Simulation summary

1. LaPt2Al3 (P6/mmm): r2SCAN volume 18.6 Å³ per atom
2. Cd3Te2Se (Cmc21): r²SCAN+rVV10 energy of formation -0.58 eV per atom
3. alpha-arsenic(III) selenide(010): r²SCAN+D4 surface energy 0.15 J/m²
4. Ni4InSb12 (Im-3): r²SCAN+rVV10 net moment 0.00 μB per atom
5. Ba15LuHf16O48 (Cm): r²SCAN0 density 8.47 g/cm³, energy above competing phases 41 meV/atom
6. CaMg2As2 (P-3m1): G0W0 with spin-orbit coupling theoretical band gap 2.41 eV
7. CuAlGeTe4 (I-4), neutral Te vacancy (V_Te), Te-rich: r²SCAN+rVV10 defect formation energy 2.06 eV
8. Y3Ni4As4 (Immm): r2SCAN density 7.08 g/cm³, energy above competing phases 52 meV/atom, cohesive energy 4.89 eV/atom, states at Fermi level 0.42 per eV per atom
9. KInBr3 (P-3): r²SCAN+rVV10 density 3.92 g/cm³, energy above competing phases -28 meV/atom, cohesive energy 2.97 eV/atom
10. lead tetroxide (Pbam): HSE06 theoretical least direct gap 2.57 eV
11. BaCu2Ga (R-3m), (10-17) surface: r²SCAN+rVV10 work function 2.84 eV
12. ScIn15Sb16(043) (Cm): r²SCAN+rVV10 surface energy 0.50 J/m²
13. Ba2Sn3S8 (C2/m): HSE06 theoretical band gap 1.95 eV
14. Ti3NbAl2 (P-3m1): r2SCAN density 4.84 g/cm³, energy above competing phases 1 meV/atom, states at Fermi level 0.99 per eV per atom
15. In2(CN2)3 (R-3c): r2SCAN net moment 0.00 μB per atom
16. Au(TeO3)Br (P-1): r²SCAN+rVV10 energy of formation -0.62 eV per atom
17. TlNdSe2 (R-3m), gap: HSE06, wavelength: 589, thickness: 500: r²SCAN with independent particles and HSE06's gap, at long wavelengths long-wave refractive index by independent particles 2.72, long-wave birefringence by independent particles 0.031
18. RhIr4(110) (I4/m): r²SCAN+rVV10 surface energy 3.55 J/m²
19. NpRuGa2 (P21/m): r2SCAN volume 18.1 Å³ per atom
20. Ag2InGaSe4 (I-4): DD-RSH-CAM with spin-orbit coupling theoretical excess of the least direct gap over the band gap by DD-RSH-CAM 0.00 eV
21. Pm2SeO6 (P21/c): r2SCAN electronic permittivity by r2SCAN 3.90
22. Mg4Zr3(001) (I4/mmm): r2SCAN (remark: on the first side of (001), next to Mg and Zr) energy of H2's fragments side by side in r2SCAN -0.45 eV
23. Cu2Cd3P10 (R3m): r²SCAN+rVV10 bulk modulus 77 GPa
24. Zr4ZnGa3(001) (Pmm2): the study of adsorption in HSE06+D4 (starting from r²SCAN's structures) adsorption energy of N by HSE06+D4 -2.09 eV
25. Sc2TiIr5B2(311) (P4/mbm): r2SCAN work function 4.37 eV
26. beta-indium(II) selenide, start: r²SCAN: G0W0@r²SCAN least direct gap by G0W0 from r2SCAN 1.45 eV, excess of the least direct gap over the band gap by G0W0 from r2SCAN 0.00 eV [measured: band gap 1.34 eV (as the energy of the lowest free exciton, at 17 K, by optical absorption, on a single crystal)]
27. C4O2N10 (P212121): TASK theoretical excess of the least direct gap over the band gap in TASK 0.03 eV
28. tetragonal TlInTe2 (I4/mcm): r2SCAN energy of the cheapest swap of two unlike atoms 1.32 eV
29. VCr2Si6 (C222), (131) surface: r2SCAN surface energy 1.97 J/m²
30. NiAs-type NiBi (P63/mmc): PBEsol bulk modulus 107 GPa
31. Y(CO3)2 (I-42d): r2SCAN volume 11.5 Å³ per atom
32. Ca3PdGe3 (C2/m): r²SCAN+rVV10 density 4.73 g/cm³, energy above competing phases -8 meV/atom, cohesive energy 4.13 eV/atom, states at Fermi level 0.29 per eV per atom